First-principles data

formula, space group, case, method, result, observed
InScO₃, "R3c, #161", -, DFT-PBEsol, density 5.657 g/cm³; mean distance to the nearest neighbour 2.074 Å; lattice constant a 5.410 Å; lattice constant c 14.44 Å; mean distance from the In site to its 6 nearest neighbours 2.199 Å, -
Sn3Sb5, P4mm, -, DFT-PBE, density 6.586 g/cm³; mean distance to the nearest neighbour 2.916 Å; lattice constant a 6.102 Å; lattice constant c 6.534 Å; mean distance from the Sn site to its 6 nearest neighbours 3.145 Å, -
TeO₃, "R-3c, #167", -, DFT-PBE, density 5.988 g/cm³, density 5.07 g/cm³
ordered Zr₀.₂₅Ti₀.₇₅Si, "Pm, #6", -, DFT-PBEsol, density 4.722 g/cm³; mean distance to the nearest neighbour 2.498 Å; lattice constant a 5.057 Å; lattice constant b 3.660 Å; lattice constant c 6.597 Å; β of the conventional cell 90.66 °, -
GaSbSeTe₂, "C2/m, #12", -, PBE+D3(BJ), density 6.422 g/cm³; mean distance to the nearest neighbour 2.831 Å; lattice constant a 19.33 Å; lattice constant b 4.027 Å; lattice constant c 7.035 Å; β of the conventional cell 96.86 °, -
Sn, "Fmmm, #69", -, rev-vdW-DF2, density 7.167 g/cm³; mean distance to the nearest neighbour 3.248 Å; lattice constant a 4.304 Å; lattice constant b 4.866 Å; lattice constant c 5.253 Å; shortest distance from Sn to another atom 3.248 Å, "Sn (phase not stated): density 7.3 g/cm³ (293 K, higher of two allotrope values)"
ordered WS₀.₇₅Se₁.₂₅, "P3m1, #156", ordered P3m1 structure with 15% unlike-atom pairs, PBE+D3(BJ), density 8.972 g/cm³; mean distance to the nearest neighbour 2.473 Å; lattice constant a 3.232 Å; lattice constant c 25.10 Å, -
B2 LaCd, -, -, DFT (r2SCAN), density 6.862 g/cm³; mean distance to the nearest neighbour 3.406 Å; lattice constant a 3.933 Å; mean distance from the Cd site to its 8 nearest neighbours 3.406 Å, "a = 3.904 Å (CsCl type, 298 K)"
TaNbC2, Imm2, -, DFT-PBE, density 10.65 g/cm³; mean distance to the nearest neighbour 2.274 Å; lattice constant a 3.053 Å; lattice constant b 5.752 Å; lattice constant c 5.290 Å; mean distance from the C site to its 6 nearest neighbours 2.275 Å, -
MgZnIn4O8, F-43m, -, DFT-PBE, density 6.060 g/cm³; mean distance to the nearest neighbour 2.097 Å; lattice constant a 9.053 Å; mean distance from the Mg site to its 4 nearest neighbours 2.051 Å, -
Bi₂O₂Te, "I4/mmm, #139", -, DFT-PBE, density 9.203 g/cm³; mean distance to the nearest neighbour 2.584 Å; lattice constant a 4.021 Å; lattice constant c 12.89 Å; mean distance from the Te site to its 20 nearest neighbours 3.709 Å, "a = 3.98, c = 12.7 Å (tetragonal layered)"
TiMo₂N₃, "P-6m2, #187", -, DFT-PBEsol, density 8.013 g/cm³; mean distance to the nearest neighbour 2.139 Å; lattice constant a 2.846 Å; lattice constant c 8.326 Å; mean distance from the Ti site to its 6 nearest neighbours 2.164 Å, -